DFT results

| Compound | Space group | Case | experimental value | Functional | Remark | Result |
|---|---|---|---|---|---|---|
| Mg4ZnS4Te | I-4 | - | - | OFR2 | doubtful | harmonic average of the effective mass of holes over crystal directions 0.744 m₀ |
| Cu4Ni2Sn3Sb3 | R32, #155 | (11-20) plane strained biaxially by +2% | - | PET-OMat-S (machine-learned potential) | without LO-TO splitting | highest optical phonon frequency at Γ 213 cm^-1 |
| Hf6TeSe3 | Amm2 | - | - | MVS | - | mean density of states in a window of roughly ±0.2 eV centred on EF 0.287 states/eV per atom |
| YAg4Al | F-43m, #216 | at the lattice parameters of YAg4In | - | GGA-PBEsol | doubtful | electron-phonon coupling constant λ 0.187; conduction-electron mean free path at 300 K 32.56 nm |
| In2Al2AsBi3 | R3m, #160 | - | - | GGA-PBEsol | - | isotropic shear modulus μ (Hill approximation) 19.18 GPa; Young's modulus E in the Hill approximation 50.09 GPa; stiffness matrix element C11 71.56 GPa; stiffness matrix element C12 31.30 GPa; stiffness matrix element C13 25.86 GPa; stiffness matrix element C33 77.96 GPa |
| Ta4InGeN2 | P-6m2, #187 | - | - | HSE | - | mean density of states in a window of roughly ±0.2 eV centred on EF 0.338 states/eV per atom |
| In3BP4 | P-4m2, #115 | - | - | GGA-PBEsol | - | stiffness matrix element C33 134.0 GPa; stiffness matrix element C44 45.21 GPa; polycrystalline Poisson's ratio ν (Hill average) 0.300; Vickers hardness (empirical model) 5.542 GPa; longitudinal wave velocity of the polycrystalline aggregate 5.256 km s⁻¹; shear sound speed (polycrystalline) 2.808 km s⁻¹ |
| RuPdNi2Si2 | P4mm, #99 | - | - | GGA-PBEsol | - | V/N 12 Å^3/atom |
| SrNbNO2 | P4mm, #99 | shear strain of +4.5% between the [100] and [001] directions | - | r²SCAN+D3(BJ)-ATM | - | energy relative to the unstrained structure 6.507 meV per atom; σ_shear 3.357 GPa |
| Sr2CuO3 | Immm | +2.4% biaxial strain in the (001) plane | unstrained Sr2CuO3 (Immm): volume 14.54 Å³/atom (diffraction) | HSE12 | - | V/N 15 Å^3/atom |
| BaN2 | C2/c, #15 | - | - | AM05 | - | mean density of states in a window of roughly ±0.2 eV centred on EF 0.471 states/eV per atom |
| MnCu2Al | Fm-3m, #225 | at the lattice parameters of MnNi2Al | unstrained MnCu2Al (Heusler, Fm-3m): ordered moment 4 μB (for Mn) | TPSS | - | mean density of states in a window of roughly ±0.2 eV centred on EF 0.325 states/eV per atom; Fermi velocity averaged over the Fermi surface 7.512 10⁵ m/s; spin polarization around the Fermi energy -1.06 %; largest atomic spin magnetic moment 3.302 μ_B |
| Sb2S2Te | R3m, #160 | - | - | rVV10 | doubtful | harmonic average of the effective mass of holes over crystal directions 0.259 m₀ |
| Mg2PbSiPAs3 | P1 | - | - | HSE | - | crystal density 4.401 g/cc; mean nearest-neighbour distance 2.414 angstrom; unit-cell parameter a 5.950 angstrom; b lattice parameter 5.988 angstrom; lattice parameter c 7.076 angstrom; avg. NN distance at the Si site (4 neighbors) 2.332 angstrom |
| YNi4Si | Cmmm, #65 | - | - | LDA (VWN) | - | mean density of states in a window of roughly ±0.2 eV centred on EF 0.599 states/eV per atom |
| GeAs2Te4 | R-3m, #166 | (0001) plane strained biaxially by +1.2% | - | GW (G₀W₀@r²SCAN) | doubtful | computed VBM–CBM gap 0.3 eV |
| Mg2Pb2SnS5 | R3m, #160 | under 1 GPa pressure | - | r²SCANh | - | computed VBM–CBM gap 0.8 eV |
| Hf2NbSi | P4/mmm | on the lattice of Hf2NbGa | - | GGA-PBEsol | - | ρab (phonon-limited, 300 K) 28.85 μΩ·cm; c-axis ρe-ph at 300 K 60.79 μΩ·cm; electron-phonon coupling constant λ 0.701; conduction-electron mean free path at 300 K 3.900 nm |
| Ir3In | Pm-3m, #221 | at the lattice parameters of Pt3In | - | PET-MAD-S 1.6 (machine-learned potential) | - | lowest zone-centre optic mode frequency (negative when imaginary) 26.04 cm^-1 |
| FeCuN | P4/nmm, #129 | under 8 GPa pressure | - | r²SCAN | - | V/N 10 Å^3/atom |
| Cs2NbO3F | I4mm, #107 | - | - | r²SCAN | - | heat of formation -2.7 eV per atom |
| ordered GaTe0.5S0.5 | P-3m1, #164 | - | - | LDA | - | lowest zone-centre optic mode frequency (negative when imaginary) 22.56 cm^-1 |
| Ni5Al3 | Cmmm, #65 | (100) plane strained biaxially by +1% | - | LDA (VWN) | - | mean density of states in a window of roughly ±0.2 eV centred on EF 0.508 states/eV per atom |
| Zr3SSeTe4 | P3m1, #156 | - | - | HSE | - | computed VBM–CBM gap 0.0 eV |
| Na3AsS4 | Pmn21 | - | - | PET-OMAD-S+D3(BJ) (machine-learned potential) | - | V/N 26 Å^3/atom |
| Mg5CdIr4Ag2 | I4/mmm, #139 | - | - | HSE | - | mean density of states in a window of roughly ±0.4 eV centred on EF 0.249 states/eV per atom; mixing enthalpy with respect to P4/mmm Mg3Ir2Ag and P4/mmm Cd3Ir2Ag 18.75 meV per atom |
| Sc3Hf2ZrNi6 | C2/m, #12 | - | - | PET-OMat-S (machine-learned potential) | - | heat of formation -0.5 eV per atom |
| Y3GeTe2 | C2/m, #12 | - | - | BLYP | - | mean density of states in a window of roughly ±0.4 eV centred on EF 0.367 states/eV per atom |
| FeC2N2SeS | Cm, #8 | - | - | r²SCAN+rVV10 | not the ground state | computed VBM–CBM gap 0.4 eV |
| MgMnPt2 | Pmmm, #47 | under 4.5 GPa pressure | - | r²SCAN | - | maximum first-shell Pt–neighbour separation r_max 2.911 angstrom; ΔV/V -2.689 % |
| MgCN2 | R-3m, #166 | (0001) plane strained biaxially by +2% | - | evGW@r²SCAN | - | computed VBM–CBM gap 7.0 eV |
| In4Ga3P3As4 | R3m | -3% uniaxial strain along [0001] | - | HSE | - | computed VBM–CBM gap 0.8 eV |